First-principles data

crystal; space group; case; observed; method; remark; result
Li3P; #223; -; Li3P (P63/mmc): volume = 14.63 Å³/atom (167 K, diffraction); WC; -; volume 13.5 Å^3/atom
PbGaAlO4; P4/nbm; -; -; GGA-PBEsol; -; "elastic stiffness c13 28.55 GPa; elastic stiffness c33 271.4 GPa; elastic stiffness c44 17.87 GPa; VRH Poisson's ratio 0.330; aggregate compressional wave velocity V_P 4.333 km s⁻¹; S-wave velocity of the polycrystalline material 2.185 km s⁻¹"
Al5AsSb4; R3m; at 6 GPa; -; HSEsol; -; volume 25.3 Å^3/atom
Zn2Sn2As3Sb; C2; -0.8% biaxial strain in the (001) plane; -; r²SCAN; -; "strain energy 1.121 meV/atom; mean in-plane normal stress in the tension-positive convention -0.852 GPa"
two-layer pseudowollastonite (CaSiO3); #15; biaxially strained by +1% in the (001) plane; -; HSE06; -; calculated band gap E_g 6.44 eV
LaAgCdAs2; #156; -; -; GGA-PBEsol; -; average electron effective mass 0.11 m_0
Rb2ZrCl4Br2; #139; -; Rb2ZrCl4Br2 (alloy, Fm-3m): optical gap = 3.78 eV (optical band gap); RS-DDH; -; calculated E_g (direct) 5.708 eV
RbBa2AgBr6; #146; -; -; mBEEF; doubtful: it includes the strain energy of another functional's geometry; heat of formation -2.03 eV/atom
TiHg; #129; -; -; HSE06; -; lowest optical phonon frequency at Γ (imaginary shown as negative) 37.49 1/cm
Y2Ga3Al3; Pmmm; -; -; HSE06; without LO-TO splitting; maximum zone-center phonon frequency (no LO-TO splitting) 283 1/cm
LuO2; C2/m; -; -; HSE06; -; calculated E_g (direct) 5.947 eV
chalcopyrite AgGaS2; I-42d; -; a = 5.755, c = 10.28 Å (chalcopyrite, 298 K), density = 4.7 g/cm³; HSE06; -; "lattice constant a 5.770 Å; density ρ 4.609 g/cm³; nearest-neighbor distance averaged over all atoms 2.361 Å; shortest Ag nearest-neighbour distance 2.570 Å; longest Ag bond length in the first coordination shell 2.570 Å"